Simulation summary

Formula & Space group & System & Method & Remark & Volume [Å³ per atom] & experiment \\
\hline
NbTi2PbO6 & Fm-3m, No. 225 & at 8 GPa & PBEsol & doubtful & 11 & - \\
Pt3Re & P6_3/mmc, No. 194 & - & PBEsol & - & 15 & - \\
ZnCs2Cl3F2 & Amm2, No. 38 & -0.5% uniaxial strain along [010] & PET-OMAD-S (machine-learned potential) & - & 26 & - \\
Lu2O3 & Cmcm, No. 63 & - & PBEsol & - & 12 & Lu2O3 (I213): volume = 13.94 Å³/atom (diffraction) \\
C4H16B5NO11 & P1 & +0.75% biaxial strain in the (001) plane & r²SCAN+rVV10 & - & 9 & unstrained C4H16B5NO11 (P1): volume = 9.50 Å³/atom (120 K, diffraction) \\
Mn4NbTi & P-3m1, No. 164 & - & HSE03 & - & 12 & - \\
Pd12AuIn3 & P4/mmm & - & PBEsol & - & 15 & - \\
rhombohedral S & R-3, No. 148 & -0.75% biaxial strain in the (11-20) plane & PET-MAD-S 1.6+D3(BJ) (machine-learned potential) & - & 23 & unstrained S (R-3): volume = 23.56 Å³/atom (183 K, diffraction) \\
Sr3Mg2Bi4 & C2/m & - & PBEsol & - & 33 & - \\
B11 AgTi & P4/nmm, No. 129 & +1.6% uniaxial strain along [110] & HSE06 & - & 17 & unstrained AgTi (P4/mmm): volume = 17.17 Å³/atom (diffraction) \\
WHfO5 & Pm, No. 6 & +2% biaxial strain in the (001) plane & r2SCAN & - & 13 & - \\
Al5FeHf & P4/mmm, No. 123 & at 5 GPa & PET-OMAD-S (machine-learned potential) & - & 15 & - \\
Co2CuIn4 & C2/m & - & PBEsol & - & 17 & - \\
Sr2In2Se5 & Ima2 & - & r2SCAN & - & 30 & - \\
SnAg4Pd2Mg8Si & C2/m, No. 12 & at 9 GPa & r2SCAN & - & 16 & - \\
NpF3 & P63/mmc & - & PBEsol & - & 13 & - \\
TaAg3S3Te & R3m, No. 160 & - & PBEsol & - & 27 & - \\
Mg4S2SeTe & P3m1, No. 156 & - & PBEsol & - & 26 & - \\
MnPt2 & C2/m & - & optPBE-vdW & - & 15 & - \\
Zn2Ag2Pd & R-3m, No. 166 & - & PET-OMat-S (machine-learned potential) & - & 16 & - \\
Bi2GaMgPd8Mn4 & C2/m, No. 12 & - & HISS & - & 17 & - \\
NbHf5C3 & P31m, No. 157 & - & HSE06 & - & 16 & - \\
Pb3Ca & Pm-3m, No. 221 & - & HSE06 & - & 30 & volume = 29.25 Å³/atom (diffraction) \\
LuScCu2O2Se2 & P4mm & - & HSE06 & - & 15 & - \\
ZrHf2Pb2O8 & C2/m, No. 12 & - & rSCAN & - & 16 & - \\
BiLaNa2Se4 & P2/m, No. 10 & - & PBEsol & - & 27 & - \\
InSe & I4/mmm, No. 139 & +1% biaxial strain in the (001) plane & PBEsol & - & 25 & - \\
PbB2ZrO6 & R-3, No. 148 & at 4 GPa & PBEsol & - & 12 & - \\
YSeH & P-6m2 & - & MACE-MPA-0+D3(BJ) (machine-learned potential) & - & 16 & - \\
Cd5S3SeTe & R3m & - & PBEsol & - & 22 & - \\
Bi3Pd8Sr4Sb & Fmm2, No. 42 & +3% biaxial strain in the (010) plane & HSE06 & - & 26 & - \\
Mg4In3Ga & P4/mmm & - & MS1 & - & 22 & - \\